Simulation summary

1. CsAcSeTe in R3m, #160, uniaxial [0001] strain of -0.8%: PBEsol energy relative to the unstrained cell 0.279 meV/atom, uniaxial stress, positive in tension -0.274 GPa
2. Ti2RhPtSi2 in P-6m2: PBEsol density 8.879 g/cm³, mean distance to the nearest neighbour 2.512 Å, lattice constant a 4.254 Å, lattice constant c 5.370 Å, mean distance from the Si site to its 11 nearest neighbours 2.685 Å
3. Hf2Ge in I4/mcm, #140, uniaxial [100] strain of +3%: PBEsol volume 19 Å³/atom
4. Ag2CuSiS4 in I-4: HSE06 volume 20 Å³/atom
5. Sc2HfCu in P4/mmm, #123, uniaxial [001] strain of +1%: HSE06 (remark: without LO-TO splitting) highest zone-center phonon frequency 179 cm-1
6. Mg3Y2O6 in R3m: LDA (remark: doubtful) mean electron effective mass 0.48 m_e
7. Ruddlesden–Popper K2SrTa2O7, under 12 GPa: PBEsol (remark: without LO-TO splitting) highest zone-center phonon frequency 849 cm-1
8. Ca3Y2LuRh6 in Cmmm, #65: r2SCAN mean distance from Lu to its 8 nearest neighbours 2.865 Å
9. Cd5HgSe6 in P3m1, #156: PBEsol+D3 (remark: doubtful: it includes the strain energy of another functional's geometry) formation energy -0.5 eV/atom
10. Ba3MoO6 in C2/m, +1.5% biaxial strain in the (001) plane, other dimensions held: SevenNet-l3i5 (machine-learned potential) energy relative to the unstrained cell 4.462 meV/atom, mean in-plane stress, positive in tension 2.610 GPa
11. HfSn2Te6 in P-3m1, #164, biaxially strained by +2% in the (0001) plane, cell otherwise fixed: LDA density of states within about 0.2 eV of the Fermi level 0.386 states/eV per atom
12. Hf3CN2 in I4/mmm, #139: vdW-DF-C09 (remark: doubtful: it includes the strain energy of another functional's geometry) formation energy -1.9 eV/atom
13. Zr2PtS3Se3 in P3m1, #156: HSE06+D3(BJ) (remark: without LO-TO splitting) highest zone-center phonon frequency 351 cm-1
14. Hg2Zn2Se3Te in Cm, #8, biaxially strained by -1.2% in the (001) plane: PBEsol volume 27 Å³/atom
15. Ta2Mn in I4/mcm: MACE-MPA-0 (machine-learned potential) formation energy -0.1 eV/atom
16. L12 TaRh3 in Pm-3m, -3.6% uniaxial strain along [110]: PBEsol+SOC (remark: without LO-TO splitting) highest zone-center phonon frequency 270 cm-1
17. MoAl2Cu in Pmmm, #47, in the MoPt2Cu lattice: r2SCAN+SOC calculated band gap 0.0 eV
18. ScRbO2 in P63/mmc, #194: optB88-vdW volume 17 Å³/atom; vs measured: volume 14.63 Å³/atom (diffraction)
19. TiTaNi in Fmmm, #69: PBEsol (remark: without LO-TO splitting) highest zone-center phonon frequency 329 cm-1
20. Cs2NaInH6 in Fm-3m, at 3 GPa: PBEsol+D3(BJ)-ATM (remark: without LO-TO splitting) highest zone-center phonon frequency 1461 cm-1
21. Sr2AuAl in R3m, #160, in the Sr2PdAl lattice: PBEsol density of states within about 0.2 eV of the Fermi level 0.953 states/eV per atom, mean Fermi velocity 3.268 10⁵ m/s, Drude plasma energy (mean over directions) 3.547 eV, Drude plasma energy (in the basal plane) 3.870 eV, resistivity times mean free path, ρλ (mean over directions) 17.19 10⁻¹⁶ Ω m², resistivity times mean free path, ρλ (in the basal plane) 15.77 10⁻¹⁶ Ω m²
22. RbPtO6Cl in P312, #149: r2SCAN (remark: without LO-TO splitting) highest zone-center phonon frequency 749 cm-1
23. C15 TiCo2 in Fd-3m, #227: r2SCAN lattice constant a 6.578 Å, density 7.735 g/cm³, mean distance to the nearest neighbour 2.460 Å; vs measured: a = 6.69 Å (MgCu2 type (C15))
24. Sb4AsPS4 in Cm, #8: LDA (remark: doubtful: it includes the strain energy of another functional's geometry) energy of mixing from Sb2AsS2 and Sb2PS2 in the C2/m structure 3.996 meV/atom
25. SnSiO4 in Cmmm, -1% uniaxial strain along [001]: SCAN energy relative to the unstrained cell 1.311 meV/atom, uniaxial stress, positive in tension -4.146 GPa
26. MoNi3 in P63/mmc, #194: HSE06 formation energy 0.2 eV/atom
27. Y2CN2O2 in P63/mmc, #194, uniaxial [0001] strain of +1.5%: r2SCAN lattice constant a 3.690 Å, lattice constant c 16.61 Å, density 4.234 g/cm³, mean distance to the nearest neighbour 1.795 Å, shortest distance from O to its first shell of neighbours 2.219 Å, longest distance from O to its first shell of neighbours 2.331 Å
28. Ge5Sn in P21, #4: optB88-vdW calculated band gap 0.0 eV
29. CsIrSe2 in P63/mmc, #194: PBEsol elastic Debye temperature 235.8 K
30. Ba3In4O9 in R-3, #148, in the Ba3Sc4O9 lattice: AM05 calculated band gap 2.0 eV
31. ordered Mg0.5Zn0.5S in Pmn21, #31: PET-OMat-S+D3(BJ) (machine-learned potential) volume 21 Å³/atom
32. CoPt3 in C2/m: PBEsol bulk modulus 268 GPa